First-principles data

hexagonal AlCu2Ag (space group #187) / EAM (force field) (remark: without LO-TO splitting) / top optical phonon: 266 cm⁻¹
orthorhombic CdHgSe2 (space group #26) / DFT (r2SCAN) / lattice constant a: 4.360 Å / lattice constant b: 7.532 Å / lattice constant c: 7.118 Å / density: 6.691 g/cm³ / mean distance to the nearest neighbour: 2.660 Å
tetragonal CdSiN2 (space group #119) / HISS / volume: 19 Å³ per atom
CaMgAl (space group Imma) / DFT (PBEsol) / energy of formation: -0.2 eV per atom
AgAlTe2 (space group P-4m2) / rVV10 / elastic Debye temperature: 177.3 K
tetragonal Zn5MgNi (space group #123) / hybrid DFT (HSE06) (remark: doubtful: it includes the strain energy of another functional's geometry) / energy of formation: 0.0 eV per atom
BaCN2 (space group R-3m), +1% biaxial strain in the (0001) plane, other dimensions held / LC-ωPBE / calculated smallest direct gap: 10.29 eV
monoclinic carborundum (space group #8) / DFT (r2SCAN) / density of states within about 0.2 eV of the Fermi level: 0.142 states/eV per atom
tetragonal In2CdSr3 (space group #123) / hybrid DFT (HSE06) / calculated band gap: 0.0 eV
tetragonal Al3Ga2N5 (space group #139), at 6 gigapascals / DFT (PBEsol) / volume: 9 Å³ per atom
tetragonal Bi2Zr2Sc4ON (space group #139) / hybrid DFT (HSE06) / volume: 18 Å³ per atom
tetragonal NiRu2W (space group #123) / optB86b-vdW / volume: 13 Å³ per atom
Zn4VPN6 (space group Cm) / DFT (PBEsol) / hole mass (harmonic mean over directions): 0.908 m_e / shear modulus (Hill average): 78.19 GPa / Young's modulus (Hill average): 204.8 GPa / Poisson's ratio (Hill average): 0.310 / longitudinal speed of sound in a polycrystal: 7.216 km/s
orthorhombic Ag2BaSiS4 (space group #23) / SCAN0 / calculated band gap: 2.9 eV [observed: Ag2BaSiS4 (I-42m): band gap = 2.32 eV (powder, diffuse reflectance)]
tetragonal Ta2SrBaN2O4 (space group #107) / r2SCAN+D3(BJ)-ATM / static permittivity: 34
rhombohedral Y2GaInN4 (space group #160) / DFT (PBEsol) / lowest optical phonon at the zone centre (negative if imaginary): 42.96 cm⁻¹